Computed values

At the HSE06 level, Be2InTaN4 (space group I-42m) shows a computed band gap of 3.64 eV.
According to r2SCAN, Ti10Mo7Al47 (space group Pmmm) has a volume of 15.3 Å³/atom.
When MnO2 (pyrolusite, β, P42/mnm) is measured, the formation enthalpy is -520.03 kJ/mol. At the r2SCAN level, MnO2 (space group Pbca) shows an energy of formation of -1.97 eV/atom.
At the r2SCAN level, AgAsS2 (space group R-3) shows a net moment of 0.00 μB/atom.
According to r2SCAN, TaW6Pt (space group P4/nmm) has a density of 19.07 g/cm³, a cohesive energy of 7.83 eV/atom and a states at Fermi level of 0.42 per eV per atom.
According to r2SCAN+rVV10, the CsZnAlF6 (011) surface (space group Imma) (remark: from the mean of two faces 0.9 eV apart; about 0.7 eV more on a face of like energy) has a semilocal ionisation energy of 7.40 eV and a semilocal electron affinity of 1.56 eV.
At the r2SCAN level, OsSbP (space group Pmn2_1) shows a net moment of 0.00 μB/atom.
According to r2SCAN, Pt3Hg2Se (space group I4/mmm) has an energy of formation of -0.01 eV/atom.
Measurements on SrCdB2O5 (C2/c) find a volume of 11.88 Å³/atom (296 K, diffraction). At the r2SCAN level, SrCdB2O5 (space group C2/c) shows a volume of 11.9 Å³/atom.
According to r2SCAN, the Be2BPN4 (101) surface (space group I-4) (remark: may be polar) has a surface energy of 3.08 J/m2.
According to r2SCAN+rVV10, VGaAl2 (space group I4/mmm) has a shear modulus of 108 GPa and a Young's modulus of 255 GPa.
According to r2SCAN+rVV10, Si16S31 (space group P1) has an energy of formation of -0.70 eV/atom.
At the r2SCAN level, the SrZr2N3 (01-12) surface (space group P-3m1) shows a work function of 1.63 eV.
At the r2SCAN+rVV10 level, LiZnGaSi3S3 (space group Pmc2_1) shows a density of 3.00 g/cm³, an energy above competing phases of 20 meV/atom and a cohesive energy of 4.06 eV/atom.
According to HSE06, CaGa2O4 (space group Pna2_1) has a computed band gap of 4.87 eV.
According to r2SCAN, a (10-2)-oriented surface of BaVO2(PO4) (space group P2_1/c) has an adsorption energy of H2O on a metal or metalloid ion of -0.72 eV, an adsorption energy of NH3 on a metal or metalloid ion of -0.70 eV and an adsorption energy of H2O on a metal or metalloid ion less that of NH3 of -0.02 eV.
At the HSE06, as a correction to r2SCAN+rVV10 level, the Li4Cd2Sn2SeS7 (100) surface (space group P1) (remark: about 0.4 eV less on a face of like energy) shows an ionisation energy by HSE06 at the most stable face of 6.97 eV and an electron affinity by HSE06 of 4.16 eV.
At the the single-layer tool (HSE06, on r2SCAN+rVV10's structure) level, Pb2InTe2I (space group Cmcm) (orbitals: I In Pb Te) shows a band gap of a free layer in HSE06 of 1.24 eV.
According to r2SCAN+U+rVV10, NiVTcO7 (space group R-3) has a bulk modulus of 53 GPa.
According to r2SCAN, K6Ir2O9 (space group Pmmn) has a largest atomic moment of 0.65 μB, a magnetisation of 0.00 T and a lead of parallel spins over the best other order of -5 meV per magnetic atom.
According to r2SCAN, LaO(NO3) (space group R32) has a net moment of 0.00 μB/atom.
According to r2SCAN, Mg3AsP (space group P3m1) has an energy of formation of -0.77 eV/atom.
According to r2SCAN, hcp Re has a net moment of 0.00 μB/atom.
At the HSE06 level, Cu5Al25TeS39 (space group P1) shows a computed band gap of 2.39 eV.